Compound	Symmetry	expt.	Functional	Remark	Formation enthalpy [eV atom⁻¹]
BiSb3Te6	R3m	-	PET-OMAD-S+D3(BJ) (machine-learned potential)	-	-0.15
ordered Ga0.5Al0.5P	P-4m2	-	r2SCAN	-	-0.63
Na2LiSbO4	P-6m2	-	PBE	-	-1.27
ordered In0.75Ga0.25Te	I422	-	PET-MAD-S 1.6 (machine-learned potential)	-	-0.33
SnCdO2	P4mm	-	LDA	doubtful: it includes the strain energy of another functional's geometry	-1.20
Cs2Pb2F3I3	Pmm2	-	PBE	-	-1.75
Dy12Mn6Al	Im-3	-	PBE	-	0.06
HfSiO4	Imm2	HfSiO4 (I41/amd): formation enthalpy -2050 kJ/mol (powder, 298 K, drop solution calorimetry)	TPSS	-	-3.11
Li2AuSn	F-43m	-	r2SCAN+D3(BJ)	doubtful: it includes the strain energy of another functional's geometry	-0.58
Pb4Ni2W2O13	Imm2	-	PBE+U	-	-1.65
Y2HgP2Br2	R3m	-	r2SCAN	-	-1.30
ZrIr3Si3Ge	Pm	-	PET-MAD-S 1.6 (machine-learned potential)	-	-0.62
ZrTa5C6	C2/m	-	MACE-MPA-0 (machine-learned potential)	-	-0.71
FeSbS2Te2	P-6m2	-	r2SCAN	doubtful: it includes the strain energy of another functional's geometry	0.14
tetragonal La2CoO4	I4/mmm	-	PBE	-	-2.64
K2AgFeH6	P4/mmm	-	AM05	-	0.06